Computed values

Calculations on the (001) face of CdO (space group Fm$\bar{3}$m) (slab thickness = 11.8 Å) with DFT-LDA yield a computed band gap E$_{g}$ of 0.00 eV. Experiment gives CdO (Fm-3m) an optical gap of 2.3 eV (undoped).
Calculations on the (10-10) surface of CoZn (space group P63/mmc) (4.5 Å film) with GGA-PBE yield a specific surface energy of 1.18 J m-2.
Calculations on the (110) face of beta-Ga$_{2}$O$_{3}$ (space group C2/m) (slab thickness = 6.0 Å) with PBE+D3(BJ) yield a computed band gap E$_{g}$ of 2.26 eV. As measured, bulk Ga2O3 (beta, monoclinic, C2/m) has a band gap of 4.6 eV (powder, 300 K, diffuse reflectance).
With DFT-LDA, we obtain for Sc substituting for Hf in 1T-HfS2 (space group P-3m1) (under +3% of biaxial strain in the (0001) plane, 1 in 9) (remark: doubtful: the moment doesn't fit the electron count, so bands are partly filled on this k-mesh) a total spin moment m$_{s}$ of the cell of 0.607 μB and a largest on-site spin moment of 0.023 μB.
With r²SCAN, we obtain for the (10$\bar{1}$0) face of In$_{2}$AlP$_{3}$ (space group P$\bar{3}$m1) (slab thickness = 9.9 Å) a workfunction of 4.54 eV.
With vdW-DF-C09, we obtain for Cs substituting for K in monoclinic K$_{2}$SnCl$_{6}$ (1 in every 8 substituted) (remark: doubtful: it includes the strain energy of another functional's geometry) a ΔE$_{sub}$ of -0.41 eV.
With HSE03, we obtain for CuH (space group P63mc) a computed band gap E$_{g}$ of 1.39 eV.
With revPBE, we obtain for HfC (space group P6$_{3}$mc) a computed widest DOS gap near the Fermi level E$_{F}$ of 0.823 eV and a computed E$_{LUMO}$ − E$_{HOMO}$ of 0.823 eV.